First-principles data

Formula & Symmetry & System & Functional & Calculated E_gap [eV] & experiment \\
\hline
ordered Ti3Al0.25In0.75N & Im-3m & - & optB88-vdW & 0.00 & - \\
o-HfO2(100) surface & Pca21 & 7.8 Å thick film & PBE & 4.05 & bulk HfO2 (phase not stated): band gap = 5.5 eV (bulk) \\
Al2O3(11-20) surface & R3m & 7.5 Å thick film & HSE06@PBE & 4.97 & bulk Al2O3 (phase not stated): band gap = 9.0 eV (bulk) \\
cerussite (PbCO3) & Pnma & (010) surface, 7.9 Å film & HSE06@PBE & 5.26 & bulk PbCO3 (Pnma): band gap = 4.4 eV \\
AlGa5As6 & P31m & - & HSE06 & 1.26 & - \\
ZnSiN2(11-20) surface & P3m1 & 6.2 Å thick film & HSE06@PBE & 2.64 & - \\
NaCrSe2 & R-3m & - & PBEsol & 0.74 & - \\
high-temperature tetragonal NbPO5 & - & - & HSE03 & 4.55 & - \\
InS & P-6m2 & - & PBE+D3(BJ) & 0.75 & InS (β, orthorhombic, Pnnm): band gap = 2.07 eV (indirect) \\
zinc blende Si0.5Ge0.5 & - & - & HSE06@PBE & 1.09 & Si0.5Ge0.5 (alloy, amorphous): optical gap = 1.45 eV (film, hydrogenated a-Si,Ge:H, about 50 at.% Ge, glow discharge, Tauc plot) \\
TaVNb4N6 & P-62m & - & revPBE & 0.00 & - \\
wurtzite AlAs & P63mc & (10-10) surface, 10.4 Å film & HSE06 & 2.26 & bulk AlAs (F-43m): band gap = 2.16 eV \\
MoAlB MAB phase(001) surface & - & 7.7 Å thick film & PBEsol & 0.00 & bulk MoAlB (Cmcm): band gap = 0 eV (metallic, no gap) \\
BaMg2Pb2 & P4/nmm & (100) surface, 4.9 Å film & PBEsol & 0.00 & - \\
ScNbO4(001) surface & I41/a & 5.3 Å thick film & PBEsol & 3.70 & bulk ScNbO4 (monoclinic wolframite-type, P2/c): band gap = 4.8 eV (powder, UV-vis diffuse reflectance) \\
fcc Al(001) surface & - & 8.0 Å thick film & optB88-vdW & 0.00 & bulk Al (Fm-3m): band gap = 0 eV (a metal, no gap) \\